Simulation summary

Hf2Au3Ag intermetallic (P4mm, tetragonal) by PET-OMat-S (machine-learned potential) → cell volume per atom 18.7 A^3/atom
zinc-blende AlAs (F-43m, cubic), +3% [110] uniaxial strain by DFT-PBEsol → cell volume per atom 23.2 A^3/atom; vs observed: unstrained AlAs (F-43m): volume = 22.67 Å³/atom (diffraction)
InGaPSb (P3m1) by HISS → cell volume per atom 26.7 A^3/atom
Cs2Li2SeTe (P4mm, tetragonal) by DFT-PBEsol → cell volume per atom 30.8 A^3/atom
Fr2MoCuI6 (francium molybdenum copper iodide) (Fm-3m, cubic), under 1 GPa by PBEsol+U (remark: not the ground state) → cell volume per atom 34.7 A^3/atom
Cd3Ir2Ag intermetallic (P4/mmm, tetragonal) by DFT-PBEsol → cell volume per atom 16.7 A^3/atom
Hf2S (P63/mmc), -1.2% biaxial strain in the (10-10) plane by DFT (LDA) → cell volume per atom 18.2 A^3/atom
Sn2BiSbSe5 (R3m) by BEEF-vdW → cell volume per atom 31.0 A^3/atom
NaHS (P2_1/m, monoclinic) by DFT-PBEsol → cell volume per atom 16.6 A^3/atom
Ti3Se4Te2 (P3m1) by r²SCAN+D3(BJ) → cell volume per atom 23.6 A^3/atom
In5GaAs3PSb2 (P1, triclinic), +2.4% (010) biaxial strain by DFT-PBEsol → cell volume per atom 29.3 A^3/atom
VSi (P213) by MACE-MPA-0 (machine-learned potential) → cell volume per atom 13.3 A^3/atom
Ga2AlIn4P7 (Imm2) by DFT-HSE06 → cell volume per atom 23.3 A^3/atom
WCr2 intermetallic (Fmmm, orthorhombic) by DFT-r2SCAN → cell volume per atom 13.0 A^3/atom
Ti2Ag intermetallic (I4/mmm, tetragonal), -1% [001] uniaxial strain by DFT-r2SCAN → cell volume per atom 17.1 A^3/atom
TaW5 intermetallic (P-1, triclinic) by SevenNet-0 (machine-learned potential) → cell volume per atom 16.4 A^3/atom
KBrCl2 (R-3m) by DFT-HSE06 → cell volume per atom 30.2 A^3/atom
Cu3NiAl8 intermetallic (Pm-3m, cubic) by DFT-r2SCAN → cell volume per atom 15.5 A^3/atom
LaYCu2S4 (lanthanum yttrium copper sulfide) (P-3m1, trigonal), -0.75% (11-20) biaxial strain by DFT-r2SCAN → cell volume per atom 27.4 A^3/atom
CuCo2Al3 intermetallic (P4/mmm, tetragonal) by DFT-PBEsol → cell volume per atom 11.8 A^3/atom
Ge7S5SeTe (R3m, rhombohedral) by DFT-PBEsol → cell volume per atom 20.6 A^3/atom
LaInSi2 (lanthanum indium silicide) (P-3m1, trigonal) by r²SCAN+SOC → cell volume per atom 23.8 A^3/atom
InAlPAs (Pmm2, orthorhombic), +1.5% [001] uniaxial strain by DFT (LDA) → cell volume per atom 23.7 A^3/atom
NiGaAs (nickel gallium arsenide) (F-43m, cubic) by DFT-r2SCAN → cell volume per atom 15.3 A^3/atom